DFT results

At the r2SCAN meta-GGA level, KYS2 (space group R-3m) shows a calculated minimum direct band gap of 3.450 eV. According to DFT (PBEsol), ZrVSi (space group P4/nmm) (+4.5% shear strain between [001] and [100]) has a DOS within ~0.2 eV of E_F of 0.503 states/eV per atom. According to DFT (PBEsol), an ultrathin sheet of RuNbTe4 (on the lattice of TaNbTe4) has a calculated band gap of 0.0 eV. According to DFT (PBE), TlVCSn (space group P3m1) has a calculated band gap of 0.0 eV. At the DFT (PBEsol) level, ZnSiO3 (space group Cm) (+2% biaxial strain in the (001) plane) shows an average volume per atom of 10 Å³ per atom. As measured, unstrained ZnSiO3 (C2/c) has a volume of 11.05 Å³/atom (diffraction). At the r2SCAN meta-GGA level, TiCrC2 (space group R-3m) (-3.6% uniaxial strain along [0001]) shows an average volume per atom of 9 Å³ per atom. According to r2SCAN meta-GGA, MgGeFe4O8 (space group F-43m) (spins ferromagnetic) has a calculated band gap of 0.0 eV. At the vdW-DF level, monoclinic NiWO4 (no spin) shows an average volume per atom of 11 Å³ per atom. When NiWO4 (P2/c) is measured, the volume is 10.65 Å³/atom (diffraction). According to DFT-LDA, InScZnO4 (space group R3m) has a calculated band gap of 1.9 eV. According to optB88-vdW, HfZrO4 (space group I4_1/a) (+0.5% uniaxial strain along [001]) has an average electron effective mass of 0.86 m₀. At the r2SCAN meta-GGA level, Sc5In2N7 (space group I4/mmm) (-1% biaxial strain in the (110) plane) (remark: doubtful) shows a hole eff. mass (directional harmonic avg.) of 0.401 m₀. At the DFT-LDA level, Nb4VN5 (space group P-6m2) shows a calculated band gap of 0.0 eV. According to DFT (PBEsol), MnP-type NiSi (+0.8% biaxial strain in the (001) plane) has an average volume per atom of 12 Å³ per atom. Measurements on unstrained NiSi (Pnma) find a volume of 12.10 Å³/atom (diffraction). According to DFT (PBE), an ultrathin sheet of Sb2SeTe2 (remark: doubtful) has an electron affinity (EA) of 4.2 eV. According to DFT-LDA, Co8GeSi7 (space group Cm) (remark: doubtful: it includes the strain energy of another functional's geometry) has a formation energy of -0.6 eV atom⁻¹. At the PET-MAD-S 1.6 (machine-learned potential) level, Pb4S3Se (space group R-3m) (-1.6% uniaxial strain along [0001]) shows a lowest q = 0 optical phonon frequency ν_opt (minus sign if imaginary) of 34.44 1/cm.